{"formula": "TiBe2C2", "sg": "I4/mmm", "xc": "r2SCAN meta-GGA", "K0 [GPa]": 238}
{"formula": "NaBH4", "sg": "Cc", "xc": "DFT (PBE)", "formation energy from the elements [eV per atom]": -0.32, "lab value": "NaBH4 (Fm-3m): formation enthalpy = -183.4 kJ/mol (powder, 298.15 K, calorimetry of hydrolysis in aqueous HCl)"}
{"formula": "Y4NiSn8", "sg": "Pmm2", "xc": "r2SCAN meta-GGA", "ρ_calc [g cm⁻³]": 6.97, "energy above the lowest-energy combination of other phases [meV/atom]": 10, "cohesive energy [eV per atom]": 4.25, "DOS at EF [per eV per atom]": 0.33}
{"formula": "CsBaBi", "sg": "P4/nmm", "xc": "r2SCAN+rVV10", "K0 [GPa]": 13}
{"formula": "Li5CuN2", "sg": "P6/mmm", "xc": "HSE06 hybrid DFT", "calculated minimum vertical gap between the valence and conduction bands [eV]": 1.92}
{"formula": "ordered LuOI0.5Br0.5", "sg": "P21/m", "xc": "HSEsol", "calculated energy band gap [eV]": 4.33}
{"formula": "Y2Tc3Os", "sg": "R-3m", "xc": "r2SCAN meta-GGA", "ρ_calc [g cm⁻³]": 10.05, "cohesive energy [eV per atom]": 6.05, "DOS at EF [per eV per atom]": 0.906}
{"formula": "CuAuSn2", "sg": "P-3m1", "xc": "DFT (PBEsol)", "formation energy from the elements [eV per atom]": -0.14}